Crystal, Space group, observed, Method, Result
LaCl2I, R-3m, -, PET-OMAD-S+D3(BJ) (machine-learned potential), G_Hill 16.97 GPa; polycrystalline Young's modulus (Hill) 45.31 GPa; elastic modulus C11 80.26 GPa; elastic modulus C12 59.00 GPa; elastic modulus C13 18.86 GPa; elastic modulus C33 70.13 GPa
trigonal AlSiS3, P-31m, -, DFT (LDA), G_Hill 21.80 GPa; polycrystalline Young's modulus (Hill) 55.42 GPa; elastic modulus C11 170.0 GPa; elastic modulus C12 41.72 GPa; elastic modulus C13 7.95 GPa
antifluorite Mg2Ge, Fm-3m, "shear modulus 46.9 GPa (single crystal, isotropic average of measured single-crystal elastic constants), C11 117.9 GPa, C12 23 GPa (single crystal, 298 K, adiabatic), C44 47 GPa (single crystal, 298 K, adiabatic)", DFT-PBEsol, G_Hill 42.79 GPa; polycrystalline Young's modulus (Hill) 101.3 GPa; elastic modulus C11 113.0 GPa; elastic modulus C12 23.70 GPa; elastic modulus C44 41.61 GPa; νH 0.184
cubic ZrPtPdMg, F-43m, -, SevenNet-0 (machine-learned potential), G_Hill 9.87 GPa; polycrystalline Young's modulus (Hill) 28.88 GPa; elastic modulus C11 134.9 GPa; elastic modulus C12 132.8 GPa; elastic modulus C44 27.95 GPa; νH 0.464
trigonal Ti3WAl2, P-3m1, -, EAM (force field), G_Hill 33.81 GPa; polycrystalline Young's modulus (Hill) 92.64 GPa; elastic modulus C11 186.7 GPa; elastic modulus C12 93.33 GPa; elastic modulus C13 75.71 GPa; elastic modulus C33 207.3 GPa
tetragonal CdHg4Se5, I-4, -, DFT-PBEsol, G_Hill 14.56 GPa; polycrystalline Young's modulus (Hill) 39.91 GPa; elastic modulus C11 67.15 GPa; elastic modulus C12 41.27 GPa; elastic modulus C13 46.43 GPa; elastic modulus C33 61.91 GPa
FeZn3Te4, P-42m, -, DFT-r2SCAN, G_Hill 21.82 GPa; polycrystalline Young's modulus (Hill) 57.00 GPa; elastic modulus C11 65.60 GPa; elastic modulus C12 41.86 GPa; elastic modulus C13 39.07 GPa; elastic modulus C33 69.97 GPa
orthorhombic GeSiO4, P222_1, -, DFT-PBEsol, G_Hill 22.24 GPa; polycrystalline Young's modulus (Hill) 52.18 GPa; νH 0.173; polycrystalline longitudinal elastic wave velocity vl 4.373 km/s; polycrystalline transverse sound velocity 2.749 km/s
orthorhombic InAlPAs, Pmm2, -, PET-OMAD-S (machine-learned potential), G_Hill 31.58 GPa; polycrystalline Young's modulus (Hill) 81.81 GPa; νH 0.295; calculated Vickers hardness (empirical relation) 4.768 GPa; polycrystalline longitudinal elastic wave velocity vl 5.042 km/s; polycrystalline transverse sound velocity 2.717 km/s
cubic NaAlGe, F-43m, -, PET-OMAD-S (machine-learned potential), G_Hill 28.86 GPa; polycrystalline Young's modulus (Hill) 73.53 GPa; elastic modulus C11 103.4 GPa; elastic modulus C12 29.66 GPa; elastic modulus C44 24.49 GPa; νH 0.274
TaHfSi2P2, P4mm, -, PET-OMAD-S (machine-learned potential), G_Hill 101.3 GPa; polycrystalline Young's modulus (Hill) 249.5 GPa; elastic modulus C11 266.6 GPa; elastic modulus C12 99.51 GPa; elastic modulus C13 84.62 GPa; elastic modulus C33 326.8 GPa
monoclinic Y4ZrScZn6, C2/m, -, SevenNet-l3i5 (machine-learned potential), G_Hill 25.91 GPa; polycrystalline Young's modulus (Hill) 68.68 GPa; νH 0.325; polycrystalline longitudinal elastic wave velocity vl 4.200 km/s; polycrystalline transverse sound velocity 2.137 km/s; ΘD (elastic) 256.1 K
tetragonal ZrTi2AgN, P4/mmm, -, PET-OMAD-S (machine-learned potential), G_Hill 75.26 GPa; polycrystalline Young's modulus (Hill) 195.0 GPa; elastic modulus C11 267.5 GPa; elastic modulus C12 127.6 GPa; elastic modulus C13 87.05 GPa; elastic modulus C33 293.0 GPa
TlHHfF6, P1, -, DFT-PBEsol, G_Hill 3.47 GPa; polycrystalline Young's modulus (Hill) 8.92 GPa; νH 0.286; polycrystalline longitudinal elastic wave velocity vl 1.515 km/s; polycrystalline transverse sound velocity 0.829 km/s
V3Zn6AlGa2, C2/m, -, PET-OMat-S (machine-learned potential), G_Hill 67.70 GPa; polycrystalline Young's modulus (Hill) 169.4 GPa; maximum phonon frequency at Γ (simulation cell) 321.6 1/cm; enthalpy of mixing ΔH_mix from the P4/mmm end members VZn2Ga and VZn2Al 0.909 meV per atom; νH 0.251; polycrystalline longitudinal elastic wave velocity vl 5.419 km/s
cubic Au3Rh, Pm-3m, -, PET-OMat-S (machine-learned potential), G_Hill 22.10 GPa; polycrystalline Young's modulus (Hill) 63.26 GPa; elastic modulus C11 164.4 GPa; elastic modulus C12 147.9 GPa; elastic modulus C44 41.66 GPa; νH 0.431
Rb4HFBr2, P2/m, -, DFT-PBEsol, G_Hill 7.86 GPa; polycrystalline Young's modulus (Hill) 20.07 GPa; νH 0.277; polycrystalline longitudinal elastic wave velocity vl 2.714 km/s; polycrystalline transverse sound velocity 1.508 km/s
tetragonal Y2CdCu3, P4mm, -, PET-OMat-S (machine-learned potential), G_Hill 24.62 GPa; polycrystalline Young's modulus (Hill) 66.20 GPa; elastic modulus C11 91.82 GPa; elastic modulus C12 54.49 GPa; elastic modulus C13 63.67 GPa; elastic modulus C33 93.20 GPa
rhombohedral Hf2ZrN2, R3m, -, PET-MAD-S 1.6 (machine-learned potential), G_Hill 81.22 GPa; polycrystalline Young's modulus (Hill) 211.3 GPa; elastic modulus C11 340.1 GPa; elastic modulus C12 79.47 GPa; elastic modulus C13 97.85 GPa; elastic modulus C33 364.8 GPa
triclinic BeAg2GeTe3Se, P1, -, PET-OMAD-S (machine-learned potential), G_Hill 17.32 GPa; polycrystalline Young's modulus (Hill) 46.64 GPa; νH 0.347; polycrystalline longitudinal elastic wave velocity vl 3.523 km/s; polycrystalline transverse sound velocity 1.706 km/s; ΘD (elastic) 191.5 K
trigonal GaAl2PN2, P3m1, -, PET-OMAD-S (machine-learned potential), G_Hill 66.45 GPa; polycrystalline Young's modulus (Hill) 171.9 GPa; elastic modulus C11 227.7 GPa; elastic modulus C12 100.6 GPa; elastic modulus C13 72.03 GPa; elastic modulus C33 304.7 GPa
tetragonal Be2CuAlTe4, I-42m, -, PET-OMat-S (machine-learned potential), G_Hill 30.46 GPa; polycrystalline Young's modulus (Hill) 76.86 GPa; elastic modulus C11 79.97 GPa; elastic modulus C12 39.03 GPa; elastic modulus C13 40.36 GPa; elastic modulus C33 84.33 GPa
tetragonal Zr2TiNbGe2, P-4m2, -, PET-OMat-S (machine-learned potential), G_Hill 42.69 GPa; polycrystalline Young's modulus (Hill) 116.0 GPa; elastic modulus C11 164.1 GPa; elastic modulus C12 158.7 GPa; elastic modulus C13 77.01 GPa; elastic modulus C33 271.8 GPa
tetragonal SnZrSe4, I-4, -, PET-OMat-S (machine-learned potential), G_Hill 5.21 GPa; polycrystalline Young's modulus (Hill) 13.00 GPa; elastic modulus C11 13.58 GPa; elastic modulus C12 2.01 GPa; elastic modulus C13 9.01 GPa; elastic modulus C33 18.56 GPa
rhombohedral HgGa4Sb4Te, R3m, -, PET-OMat-S (machine-learned potential), G_Hill 23.89 GPa; polycrystalline Young's modulus (Hill) 59.83 GPa; elastic modulus C11 73.71 GPa; elastic modulus C12 22.03 GPa; elastic modulus C13 21.18 GPa; elastic modulus C33 87.10 GPa
tetragonal Ti3Pt3Ge2Sn, I-4m2, -, PET-OMAD-S (machine-learned potential), G_Hill 59.49 GPa; polycrystalline Young's modulus (Hill) 157.8 GPa; elastic modulus C11 241.5 GPa; elastic modulus C12 91.56 GPa; elastic modulus C13 122.6 GPa; elastic modulus C33 206.6 GPa
MgBiO3, R-3, -, MACE-MPA-0 (machine-learned potential), G_Hill 60.85 GPa; polycrystalline Young's modulus (Hill) 157.3 GPa; elastic modulus C11 218.1 GPa; elastic modulus C12 89.37 GPa; elastic modulus C13 82.17 GPa; elastic modulus C33 196.5 GPa
orthorhombic RuCu3, Cmmm, -, PET-MAD-S 1.6 (machine-learned potential), G_Hill 70.88 GPa; polycrystalline Young's modulus (Hill) 186.3 GPa; νH 0.314; polycrystalline longitudinal elastic wave velocity vl 5.137 km/s; polycrystalline transverse sound velocity 2.674 km/s; ΘD (elastic) 386.8 K
monoclinic Cd6Se4TeS, Cm, -, PET-OMat-S (machine-learned potential), G_Hill 14.88 GPa; polycrystalline Young's modulus (Hill) 40.11 GPa; νH 0.347; polycrystalline longitudinal elastic wave velocity vl 3.478 km/s; polycrystalline transverse sound velocity 1.682 km/s; ΘD (elastic) 180.6 K
monoclinic In3GaAlAs2Sb3, Cm, -, DFT-PBEsol, G_Hill 26.28 GPa; polycrystalline Young's modulus (Hill) 67.29 GPa; maximum phonon frequency at Γ (simulation cell) 306.2 1/cm; enthalpy of mixing ΔH_mix from the Cm end members Ga4AlAs2Sb3 and In4AlAs2Sb3 1.887 meV per atom; νH 0.280; calculated Vickers hardness (empirical relation) 3.969 GPa
rhombohedral Sn3NO4F3, R3, -, SevenNet-l3i5 (machine-learned potential), G_Hill 2.99 GPa; polycrystalline Young's modulus (Hill) 8.16 GPa; elastic modulus C11 12.46 GPa; elastic modulus C12 10.53 GPa; elastic modulus C13 3.01 GPa; elastic modulus C33 34.92 GPa
monoclinic Rb2KInI3Br, Pm, -, PET-OMat-S (machine-learned potential), G_Hill 5.14 GPa; polycrystalline Young's modulus (Hill) 13.26 GPa; maximum phonon frequency at Γ (simulation cell) 103.3 1/cm; enthalpy of mixing ΔH_mix from the P2/m end members Rb2KInBr4 and Rb2KInI4 3.103 meV per atom; νH 0.289; polycrystalline longitudinal elastic wave velocity vl 2.230 km/s